{"compound": "trigonal TiSi2C3", "space_group": "P3m1, #156", "method": "DFT-PBEsol", "remark": "doubtful", "hole eff. mass (directional harmonic avg.) [m_e]": 0.755}
{"compound": "triclinic Hf3ZrO8", "space_group": "P-1, #2", "system": "ordered, space group P-1, 46% unlike pairs", "method": "DFT-PBEsol", "hole eff. mass (directional harmonic avg.) [m_e]": 2.608, "configurational energy relative to the ordered P1 structure containing 50% unlike pairs [meV atom⁻¹]": -0.016}
{"compound": "monoclinic Ti2SiO6", "space_group": "C2, #5", "system": "-2% axial strain in the [001] direction", "method": "DFT-PBE", "remark": "doubtful", "hole eff. mass (directional harmonic avg.) [m_e]": 2.051}
{"compound": "anatase (TiO2)", "system": "biaxial ε∥ = +0.8%, (100) plane", "method": "mBJ", "hole eff. mass (directional harmonic avg.) [m_e]": 1.971, "expt.": "unstrained TiO2 (anatase, I41/amd): hole mass = 0.8 m_e (298 K)"}
{"compound": "MgCdZnO3", "space_group": "P3m1", "system": "+1% biaxial strain in the (11-20) plane", "method": "PBE+D3(BJ)", "hole eff. mass (directional harmonic avg.) [m_e]": 1.088}
{"compound": "monoclinic PtPdSe2S2", "space_group": "P2_1/c, #14", "method": "DFT-PBE", "remark": "doubtful: it relaxed to a cell whose proportions differ from the given one's by over 8%", "hole eff. mass (directional harmonic avg.) [m_e]": 1.180}
{"compound": "In3AlGa2N6", "space_group": "P31m", "method": "DFT-PBEsol", "hole eff. mass (directional harmonic avg.) [m_e]": 0.252}
{"compound": "MoSeTe", "system": "2D slab", "method": "GLLB-SC", "hole eff. mass (directional harmonic avg.) [m_e]": 0.640}
{"compound": "rhombohedral MgGeO3", "space_group": "R32, #155", "system": "biaxial ε∥ = +1.2%, (0001) plane", "method": "DFT-PBEsol", "remark": "doubtful", "hole eff. mass (directional harmonic avg.) [m_e]": 2.286}
{"compound": "4H-GaSe", "system": "-0.5% axial strain in the [11-20] direction", "method": "DFT (LDA)", "hole eff. mass (directional harmonic avg.) [m_e]": 0.213, "expt.": "GaSe (P63mc): hole mass = 1.33 m_e (film, 2 layers, in the basal plane, room-temperature ARPES)"}
{"compound": "rhombohedral ZnSe", "space_group": "R3m, #160", "system": "+1.5% biaxial strain parallel to (0001), zero out-of-plane strain", "method": "DFT-PBEsol", "hole eff. mass (directional harmonic avg.) [m_e]": 0.227, "E(ε) − E(0) [meV atom⁻¹]": 4.326, "mean in-plane stress (negative in compression) [GPa]": 2.188, "expt.": "unstrained ZnSe (phase not stated): hole mass = 0.6 m_e (300 K, zincblende and wurtzite not distinguished)"}
{"compound": "rhombohedral Sc2InY2N5", "space_group": "R-3m, #166", "method": "DFT-PBE", "hole eff. mass (directional harmonic avg.) [m_e]": 0.419}
{"compound": "monoclinic LiGaSiO4", "space_group": "C2/m, #12", "system": "pressurized to 12 GPa", "method": "DFT-PBEsol", "remark": "doubtful", "hole eff. mass (directional harmonic avg.) [m_e]": 1.512}
{"compound": "monoclinic AlTaO4", "space_group": "C2/m, #12", "system": "biaxial ε∥ = -1%, (001) plane", "method": "DFT-PBEsol", "remark": "doubtful", "hole eff. mass (directional harmonic avg.) [m_e]": 2.586}
{"compound": "monoclinic WMoS4", "space_group": "Pm, #6", "system": "biaxial ε∥ = -0.5%, (001) plane", "method": "GFN1-xTB (tight binding)", "hole eff. mass (directional harmonic avg.) [m_e]": 0.766, "E(ε) − E(0) [meV atom⁻¹]": 0.574, "mean in-plane stress (negative in compression) [GPa]": -1.084}
{"compound": "monoclinic AlB3N4", "space_group": "C2/m, #12", "system": "biaxial ε∥ = +1%, (001) plane", "method": "r2SCAN+rVV10", "hole eff. mass (directional harmonic avg.) [m_e]": 1.288, "E(ε) − E(0) [meV atom⁻¹]": 3.647, "mean in-plane stress (negative in compression) [GPa]": 6.466}
{"compound": "trigonal PbNbAsO6", "space_group": "P312, #149", "method": "DFT-PBE", "hole eff. mass (directional harmonic avg.) [m_e]": 0.629, "polycrystalline shear modulus in the Voigt-Reuss-Hill approximation [GPa]": 39.20, "isotropic Young's modulus in the Voigt–Reuss–Hill (VRH) scheme [GPa]": 103.9, "elastic stiffness coefficient c11 [GPa]": 213.1, "elastic stiffness coefficient c12 [GPa]": 119.9}
{"compound": "Ti2GeSiO8", "space_group": "C2/m", "system": "on the lattice of Sn2GeSiO8", "method": "LAK", "hole eff. mass (directional harmonic avg.) [m_e]": 1.768}
{"compound": "monoclinic SnGe3HfSiN8", "space_group": "Pm, #6", "system": "+0.75% axial strain in the [100] direction", "method": "DFT-PBE", "remark": "doubtful", "hole eff. mass (directional harmonic avg.) [m_e]": 1.604}
{"compound": "Sc2Ti2O7", "space_group": "C2/m", "method": "GLLB-SC", "remark": "doubtful", "hole eff. mass (directional harmonic avg.) [m_e]": 1.893}
{"compound": "monoclinic HgZn3Se2Te2", "space_group": "Pm, #6", "method": "DFT-r2SCAN", "remark": "doubtful", "hole eff. mass (directional harmonic avg.) [m_e]": 0.473}
{"compound": "monoclinic InGa2AlO6", "space_group": "Cm, #8", "method": "revPBE+D3(BJ)", "remark": "doubtful", "hole eff. mass (directional harmonic avg.) [m_e]": 4.395}
{"compound": "monoclinic GeSn3O8", "space_group": "P2/m, #10", "method": "PBEsol+U", "hole eff. mass (directional harmonic avg.) [m_e]": 1.409}
{"compound": "monoclinic Ga2B3N3P2", "space_group": "Cm, #8", "method": "DFT-PBEsol", "hole eff. mass (directional harmonic avg.) [m_e]": 0.363}